First-principles data

In experiments on SrTiO3 (cubic perovskite, Pm-3m), the ionisation energy is 7.5 eV ((001) face, photoelectron spectroscopy). With HSE06, we obtain for a (011)-oriented SrTiO$_{3}$ surface (Imma) (outermost layer SrO$_{2}$, subsurface Ti, from the bulk band edges) an ionization energy of 5.7 eV.
With r2SCAN, we obtain for a dilute solid solution of tin in WFe$_{2}$ Laves phase (remark: it replaces W) a heat of solution at saturation of 0.21 eV and a change of volume of 3.8 Å³ per solute atom.
Calculations on carbon replacing antimony (C$_{\mathrm{Sb}}$) in InGa$_{2}$Sb$_{3}$ (Cc) (Wyckoff position 4a at (0.37, 0.41, 0.11), chemical potentials most favourable to the defect) with r²SCAN+rVV10 with HSE06 band edges yield a formation energy with Fermi level at valence band top (charge 0) of 2.41 eV and a formation energy with Fermi level at valence band top (charge -1) of 2.42 eV.
With r²SCAN+rVV10 with HSE06 band edges, we obtain for Br vacancy in ZnBr2 (I41/acd) (site 32g at 0.01 -0.0 0.88, in the growth that favours it most) a formation energy with Fermi level in mid gap of 1.07 eV.
Calculations on S on N's site in Y(CN2)F (P21/m) (site 2e at 0.56 0.25 0.78) with HSE06 yield a transition level above valence band (+1/0) of 2.89 eV, a transition level below conduction band (+1/0) of 1.67 eV, a transition level above valence band (0/-1) of 2.99 eV and a transition level below conduction band (0/-1) of 1.57 eV.
With HSE06, we obtain for an indium–sodium defect pair (In$_{\mathrm{Sn}}$–Na$_{\mathrm{Sn}}$) in alpha-SnO a metastable transition level above valence band (0/-1) of 0.16 eV, a metastable transition level below conduction band (0/-1) of 0.45 eV, a metastable transition level above valence band (-1/-2) of 0.04 eV and a metastable transition level below conduction band (-1/-2) of 0.58 eV.
With r²SCAN+rVV10, we obtain for a (100)-oriented Mg(NO$_{3}$)$_{2}$·2H$_{2}$O surface (P2$_{1}$/c) (outermost layer O, subsurface H, from the bulk band edges) an ionization energy of 7.4 eV.
Calculations on a (110)-oriented double perovskite Ba$_{2}$InNbO$_{6}$ surface (outermost layer 2 O, subsurface Ba$_{2}$InNbO$_{2}$, from the bulk band edges) with HSE06 yield an ionization energy of 7.0 eV.